| Crystal | Space group | System | Method | Result | measured |
|---|---|---|---|---|---|
| TlK2PO4 | Imm2, orthorhombic | - | MACE-MPA-0 (machine-learned potential) | E_f -2.09 eV atom⁻¹ | - |
| magnesium silicide | P-62m, hexagonal | (10-10) surface, thickness t = 18.2 Å | HSE06 | calculated energy gap 0.00 eV | bulk Mg2Si (Fm-3m): band gap = 0.77 eV (extrapolated to 0 K) |
| Sc8C2N3 | C2/m, monoclinic | - | PBEsol | K0 124 GPa | - |
| Al4Cu3Co | P4/mmm, tetragonal | (1 1 0) surface, thickness t = 6.2 Å | r²SCAN | calculated energy gap 0.00 eV | - |